crystal & space group & experiment & theory & remark & result \\
\hline
layered perovskite Ca3Ti2O7 & - & band gap 3.94 eV (single crystal, 300 K, optical absorption) & DFT-HSE06 & - & computed band-gap energy 4.1 eV \\
LaAgF4 & P-6 & - & TASK & - & computed difference between the minimum direct gap and the fundamental gap with the TASK functional 0.03 eV \\
Pt5B2 & C2/c & - & r2SCAN+rVV10 & - & magnetization M 0.0 Bohr magnetons per atom \\
GdF3 & Fm-3m & - & DFT-r2SCAN & - & V/N 11 A^3/atom \\
Cu7Ge(001) surface & P21/m & - & DFT-r2SCAN & - & work function φ 4.7 eV \\
Ba2HfO4 & Pbam & - & DFT-r2SCAN & - & ΔEf -3.3 eV/atom \\
Cu2InBS4 & I-4 & - & derived from HSE06, and from the study of doping limits (r2SCAN, against HSE06's band edges) & - & Fermi energy range ΔEF between the two doping limits 1.38 eV \\
La2SnTe(001) surface & C2/c & - & the study of adsorption in HSE06 (starting from r2SCAN+rVV10's structures) & - & E_ads(H) from HSE06 -0.15 eV \\
malayaite (CaSnSiO5) & - & - & the study of doping limits (r2SCAN, against HSE06's band edges) & - & EC − EF at the n-type doping limit 0.83 eV; p-type pinning level E_pin − E_VBM 1.35 eV \\
Y2CuS(010) surface & Cmcm & - & DFT-r2SCAN & - & Ead (intact H2, r2SCAN) -0.15 eV \\
Bi2AsTe & R-3m & - & r2SCAN+rVV10 & - & ΔEf 0.0 eV/atom \\
cesium hydrosulfide & I4/m & CsSH (Pm-3m): formation enthalpy -263 kJ/mol, or -0.909 eV/atom (298 K) & r2SCAN+rVV10 & - & ΔEf -1.0 eV/atom \\
AgCuHgGeTe4 & I-4 & - & DFT-HSE06 & - & computed band-gap energy 0.2 eV \\
LaNi2Ga3 & P6/mmm & - & DFT-r2SCAN & - & shear elastic modulus 59 GPa; tensile modulus 151 GPa \\
PdAu3(110) surface & I4/mmm & - & DFT-r2SCAN & - & work function φ 5.0 eV \\
MgZnSn2As4 & I-4 & - & HSEsol & - & ΔEf -0.3 eV/atom \\
Ag2CrO2 & P-3m1 & - & DFT-r2SCAN & - & bulk elastic modulus 141 GPa \\
InSb & P4/nmm & - & r2SCAN+rVV10 & - & magnetization M 0.0 Bohr magnetons per atom \\
ZrSn2O6 & P-31m & - & DFT-HSE06 & - & minimum vertical separation between the two lowest conduction bands near the CBM (HSE06, up to 5 eV) 1.64 eV \\
Zr2Zn(100) surface & I4/mmm & - & DFT-r2SCAN & - & surface energy per unit area 1.9 J/m^2 \\
Ti3Cu4Al2 & P-3m1 & - & DFT-r2SCAN & the magnetic order is undecided & site magnetic moment (max.) 0.72 μB; Js 0.00 T; abs(P(EF)) 0.00 %; magnetic energy difference ΔE = E_other − EFM (lowest-energy other order) -2 meV per magnetic atom \\
germanium disulfide & I-42d & GeS2 (phase not stated): band gap 3.4 eV, density 2.94 g/cm³ (287 K) & DFT-HSE06 & - & computed Eg^dir 3.88 eV; computed fundamental gap including spin–orbit effects 3.78 eV; D_calc 3.07 g/cm³; energy above the convex hull of competing phases 29 meV atom⁻¹ \\
ScSbTe3 & P21/m & - & r2SCAN+rVV10 & - & computed band-gap energy 0.6 eV \\
USn2 & Cmmm & - & DFT-r2SCAN & - & mean energy for a set of vacant lattice sites 1.32 eV \\